First-principles data

crystal, space group, system, theory, remark, result, measured
MgAl, P2/m, +0.5% uniaxial strain along [001], r2SCAN, -, density of states within about 0.2 eV of the Fermi level 0.424 states/eV per atom, -
ordered Ga0.5Al0.5N, P3m1, -3% biaxial strain parallel to (0001), PBEsol, -, strain normal to the (0001) plane 1.546 %, -
Hg2ZnS3, I-4m2, -, PBE, without LO-TO splitting, top optical phonon 273 cm⁻¹, -
W2V2Se3Te5, P3m1, -, BLYP, -, calculated band gap 0.00 eV, -
arsenic telluride (As2Te3), -, "nanosheet, biaxially strained in plane by +0.8%", CHGNet 0.3.0 (machine-learned potential), -, "energy relative to the unstrained cell 0.125 meV/atom; mean in-plane stress, positive in tension 0.066 N/m", -
wurtzite indium phosphide, -, -, HSE06, -, calculated band gap 1.41 eV, "InP (P63mc): band gap 1.42 eV (nanostructure, 300 K, photoluminescence)"
MgZrH6, R-3m, -, PBEsol, -, volume 6.7 Å³ per atom, -
NbMoS3Se, P3m1, -, LDA, -, volume 18.2 Å³ per atom, -
ordered W0.5Mo0.5S2, -, "nanosheet, in-plane uniaxial ε = +0.75%, ⊥ shortest lattice translation", PBE, -, calculated smallest direct gap 1.776 eV, -
MgZnSn2O6, R3, +1.2% biaxial strain in the (0001) plane, rigid-ion Morse (force field), -, volume 11.5 Å³ per atom, -
TaMo3S4Se4, P3m1, -2% biaxial strain parallel to (0001), rev-vdW-DF2, -, strain normal to the (0001) plane 0.870 %, -
Al3P2As, I-4m2, -, PBE, -, lowest optical phonon at the zone centre (negative if imaginary) 106.8 cm⁻¹; mean electronic relative permittivity 8.577; long-wavelength refractive index (mean over directions) 2.929, -
VAsCl, -, nanosheet, PBE, -, mean distance to the nearest neighbour 2.451 Å; height between the outermost atoms 3.443 Å; lattice constant a 3.107 Å; mean distance from the Cl site to its 3 nearest neighbours 2.374 Å, -
SmNiSn4, Cmcm, -, PBE, -, volume 24.1 Å³ per atom, -
In4Sb3N, P-43m, -, PET-OMat-S (machine-learned potential), -, volume 30.3 Å³ per atom, -
Sr2HfTiO6, Pmm2, -3% biaxial strain parallel to (001), PBEsol, -, volume 12.6 Å³ per atom, -